First-principles data

Zinc on the gold site (Zn<sub>Au</sub>) in pyrite-type gold diantimonide (25% Zn-doped) was studied in SCAN, where its electronic density of states near the Fermi level (within about 0.4 eV) equals 0.370 states/eV per atom.

Phosphorus on the sulfur site (P<sub>S</sub>) in platinum(II) sulfide (PtS) [P4<sub>2</sub>/mmc, tetragonal] (doped at 1 in 16, biaxially strained by -0.75% in the (001) plane) was studied in r2SCAN+SOC (remark: doubtful: it includes the strain energy of another functional's geometry), where its energy of substitution equals 0.56 eV.

barium sulfite (BaSO<sub>3</sub>) [Pnma, orthorhombic] was studied in optB88-vdW, where its hole conductivity effective mass (directional harmonic mean) equals 3.362 m_0.

Within r2SCAN, the (11-20) surface of ThAl2 [P6/mmm] (11.0 Å film) is found to have an electronic density of states near the Fermi level (within about 0.2 eV) of 0.583 states/eV per atom.

Within PBEsol, neutral antisite arsenic on the niobium sublattice (As<sub>Nb</sub>) (next to 2 As and 4 P) in ordered NbAs<sub>0.5</sub>P<sub>0.5</sub> [Imm2, orthorhombic] (36-atom simulation cell, with respect to the elemental phases) is found to have a formation enthalpy of 3.79 eV.

Within PBE, the Cd<sub>2</sub>AsI(11-20) surface [R3m, rhombohedral] (thickness t = 4.5 Å) is found to have a theoretical minimum vertical band gap of 2.431 eV.

Within PBE, Mn substituting for Si (next to 4 Si) in Si5C3 [P-43m] (1 in 20) (remark: doubtful: it includes the strain energy of another functional's geometry) is found to have an energy of substitution of 2.21 eV.

Within r2SCAN, ordered Hf<sub>0.25</sub>Zr<sub>0.25</sub>Ti<sub>0.5</sub>Si<sub>2</sub> [Cm, monoclinic] is found to have a formation energy per atom of -0.57 eV per atom.

Within HSE06@PBE, the (110) face of boron nitride (BN) [F-43m, cubic] (thickness t = 9.0 Å) is found to have a valence band maximum below the vacuum level of 7.58 eV.

A neutral gallium vacancy (V<sub>Ga</sub>) (site 3 of 3) in ordered Ga<sub>0.75</sub>Al<sub>0.25</sub>P<sub>0.5</sub>As<sub>0.5</sub> [P3m1, trigonal] (supercell size: 32 atoms) was studied in HSE06 (remark: doubtful), where its net spin magnetization integrated over the cell equals 0.000 μ_B and its maximum site-projected spin moment equals 0.000 μ_B.

A neutral aluminum vacancy (V<sub>Al</sub>) in aluminum antimonide (AlSb) (supercell size: 32 atoms) was studied in r2SCAN+D4 (remark: doubtful: the moment doesn't fit the electron count, so bands are partly filled on this k-mesh), where its net spin magnetization integrated over the cell equals 1.889 μ_B and its maximum site-projected spin moment equals 0.143 μ_B.

Within PBE, the PdPtFe<sub>2</sub>(110) surface [Pmmm, orthorhombic] (thickness t = 8.7 Å) is found to have a net magnetization of 1.70 Bohr magnetons per atom.

Within LAK, neutral antisite zinc on the germanium sublattice (Zn<sub>Ge</sub>) in chalcopyrite-type zinc germanium phosphide (supercell size: 32 atoms) is found to have a theoretical widest gap in the density of states around E<sub>F</sub> of 1.694 eV and a theoretical energy of the lowest unoccupied state relative to the highest occupied state of 0.000 eV. In experiments on undoped ZnGeP2 (I-42d), the band gap is 2.0 eV (single crystal, absorption edge and electroreflectance).

Within PET-MAD-S 1.6+D3(BJ) (machine-learned potential), Ga4AlAsPSb3 [P1] is found to have a formation energy per atom of -0.30 eV per atom.

Within LDA, neutral antisite lead on the tellurium sublattice (Pb<sub>Te</sub>) in Pb<sub>3</sub>SeTe<sub>2</sub> [P-3m1, trigonal] (supercell size: 24 atoms) is found to have a net spin magnetization integrated over the cell of 0.000 μ_B and a maximum site-projected spin moment of 0.000 μ_B.

ordered Ba<sub>1.5</sub>Sr<sub>1.5</sub>PbS [P-4m2, tetragonal] was studied in PBE, where its theoretical E<sub>g</sub> equals 0.00 eV.